Calculated properties

crystal; space group; method; remark; result; lab value
Be3Al; P-6m2; PBEsol; -; "density of electronic states g(E) within roughly 0.2 eV on either side of the Fermi level 0.318 states/eV per atom; avg. Fermi velocity v_F 8.211 10⁵ m/s"; -
SnWS2Se2; P2/m; LDA (VWN); -; density of electronic states g(E) within roughly 0.2 eV on either side of the Fermi level 0.411 states/eV per atom; -
Ge2SeCTe5; P3m1; optB88-vdW; doubtful; density of electronic states g(E) within roughly 0.2 eV on either side of the Fermi level 0.189 states/eV per atom; -
FeS; P4/nmm; r2SCAN+rVV10; -; "density of electronic states g(E) within roughly 0.2 eV on either side of the Fermi level 0.478 states/eV per atom; avg. Fermi velocity v_F 3.390 10⁵ m/s"; -
rhombohedral BiFeO3; R3c; PW91; not the ground state; "density of electronic states g(E) within roughly 0.2 eV on either side of the Fermi level 0.638 states/eV per atom; near-E_F spin polarization -58.13 %; largest on-site spin moment 3.129 μ_B"; ordered moment 3.9 μB (for Fe, give or take 0.2, including the spin that spreads onto neighbouring oxygen, at 5 K, by inelastic neutron scattering, on a single crystal)
AlB4Sb5; R3m; MS2; -; density of electronic states g(E) within roughly 0.2 eV on either side of the Fermi level 0.101 states/eV per atom; -
beta-tin-type InSb; -; r2SCAN+D3(BJ); -; "density of electronic states g(E) within roughly 0.2 eV on either side of the Fermi level 0.378 states/eV per atom; avg. Fermi velocity v_F 12.75 10⁵ m/s"; -
GaBAs2; P3m1; r2SCAN; doubtful; density of electronic states g(E) within roughly 0.2 eV on either side of the Fermi level 0.017 states/eV per atom; -